Within GGA-PBEsol, the (11-20) facet of trigonal CdHgZnSe3 (cadmium mercury zinc selenide) (P3m1) (thickness t = 4.2 Å) is found to have an E_vac − E_CBM of 3.9 eV.

the (10-10) 4H-SiC surface (P63mc) (H-capped slab of thickness 5.4 Å) was studied in GGA-PBEsol, where its E_vac − E_CBM equals 2.0 eV.

Within B3LYP, the (10-10) surface of In3Al3P3Sb2As (P31m) (18.9 Å film) is found to have an E_vac − E_CBM of 3.5 eV.

Within GGA-PBEsol, the (11-20) rhombohedral ordered Ga0.8Al0.2P surface (R3m) (thickness t = 7.7 Å) is found to have an E_vac − E_CBM of 4.3 eV.

Within r²SCAN+D4, the (110) chalcopyrite AgGaS2 surface (I-42d) (thickness t = 14.0 Å) is found to have an E_vac − E_CBM of 4.2 eV.

The (010) facet of orthorhombic ZrP2 (zirconium phosphide) (Pnma) (thickness t = 5.3 Å) was studied in optB88-vdW, where its E_vac − E_CBM equals 4.1 eV.

In experiments on SnS2 (P-3m1), the electron affinity is 4.2 eV. The (110) facet of tetragonal SnS2 (tin sulfide) (I-42d) (thickness t = 12.2 Å) was studied in HSE06@PBE, where its E_vac − E_CBM equals 4.7 eV.

Within r²SCAN, the (010) orthorhombic ordered Mg0.8Zn0.2O surface (Immm) (thickness t = 4.2 Å) is found to have an E_vac − E_CBM of 1.9 eV.

In experiments on InSe (layered, R3m), the electron affinity is 4.45 eV (few layers). Within PBE+D3, a 2D sheet of beta-InSe (P63/mmc) (2-layer) is found to have an E_vac − E_CBM of 4.6 eV.

A (001) surface slab of AlTaO4 (aluminum tantalum oxide) (roughly 10 Å in thickness, outermost O sites occupied by Te) was studied in optB88-vdW, where its E_vac − E_CBM equals 4.4 eV.

Within DFT-LDA, a sheet of BP (P63/mmc) (2 layers) is found to have an E_vac − E_CBM of 5.1 eV.

A sheet of In2TeSe (R3m) (3 layers) was studied in PBE+D3 (remark: doubtful), where its E_vac − E_CBM equals 4.7 eV.

Within HSE06@PBE, a (0001) film of Si3N4 (about 7 Å thick, with Sb for the outermost N) is found to have an E_vac − E_CBM of 3.4 eV.

the (11-20) trigonal ordered In0.5Ga0.5P0.5Sb0.5 surface (P3m1) (thickness t = 8.4 Å) was studied in GGA-PBEsol, where its E_vac − E_CBM equals 3.9 eV.

A sheet of BiSbTe2Se (R3m) (2 layers) was studied in DFT-LDA (remark: doubtful), where its E_vac − E_CBM equals 5.2 eV.

In experiments on GaSe (phase not stated), the electron affinity is 3.35 eV. Within r²SCAN+D3(BJ), a sheet of delta-GaSe (P63mc) (4 layers) is found to have an E_vac − E_CBM of 3.8 eV.